Computed values

| Formula | Method | Bulk modulus [GPa] | observed |
|---|---|---|---|
| α-CuGaO₂ | PET-MAD-S 1.6 (machine-learned potential) | 168 | bulk modulus 202 GPa (delafossite, powder) |